Crystal	Space group	Case	observed	Functional	Average volume per atom [Å^3/atom]
Ge3C	R3m	-	-	PET-OMAD-S (machine-learned potential)	16.9
chalcopyrite AgTlSe2	-	-	AgTlSe2 (P-31m): volume = 28.01 Å³/atom (diffraction)	PBEsol	28.4
SrAuGe3	I4mm, No. 107	-	-	r2SCAN	21.7
Y3GaO6	Cmc2_1, No. 36	-	-	LDA	12.7
LuRhAu2	P4/mmm, No. 123	-	-	r2SCAN	17.5
Ag2CdGeS2Se2	Fmm2, No. 42	-	-	WC	24.1
BaMg3Se4	Pm-3m, No. 221	-	-	vdW-DF3-opt1	25.6
AgInTe2O8	C2/m, No. 12	-	-	r2SCAN	16.0
CsCl-type LaIn	-	-	-	MS1	30.5
Zr2Si2TeSe	P4mm, No. 99	-	-	PBEsol	19.6
Rb2MgSiS4	I-42m, No. 121	-	-	PET-OMAD-S (machine-learned potential)	24.7
Ga2NSb	Pmc2_1, No. 26	P = 6 GPa	-	HSE06	17.6
CsRhTe2	R-3m, No. 166	-	-	TM	30.2
AgCu2AlS4	I-42m, No. 121	-	-	PET-OMat-S (machine-learned potential)	19.5
SrFeIrP2	I-4m2, No. 119	-	-	HSE06	17.4
BaNiSn3	I4mm, No. 107	(001)-plane biaxial strain: -2%	-	vdW-DF-cx	24.4
2H-WSe2	-	-	volume = 20.15 Å³/atom (diffraction)	r2SCAN+rVV10	20.8
SnPb3	R3m, No. 160	-	-	PBEsol	39.6
K2MgH3F	Immm, No. 71	-	-	PET-MAD-S 1.6 (machine-learned potential)	15.4
NbCo4Al	F-43m	-1.5% uniaxial strain along [001]	-	MACE-MPA-0 (machine-learned potential)	12.1
TaNbCo2Si2	P-4m2, No. 115	(001)-plane biaxial strain: -1.5%	-	r2SCAN	14.3
Rb4CdP2	R-3m, No. 166	-	-	r2SCAN	40.6
Ta5Rh	Cmmm, No. 65	-	-	PBEsol	16.8
Cd4S2SeTe	R3m, No. 160	ε_[1-100] = +1.5%, uniaxial	-	PBEsol	27.9